{"compound": "cubic CuAl intermetallic", "space_group": "Pm-3m, #221", "method": "MACE-MPA-0 (machine-learned potential)", "cell volume per atom [Å³/atom]": 13, "experimental value": "CuAl (C2/m): volume 14.03 Å³/atom (diffraction)"}
{"compound": "Mg4VN4", "space_group": "P-43m", "system": "-1.2% biaxial strain in the (001) plane", "method": "MACE-MPA-0 (machine-learned potential)", "cell volume per atom [Å³/atom]": 12}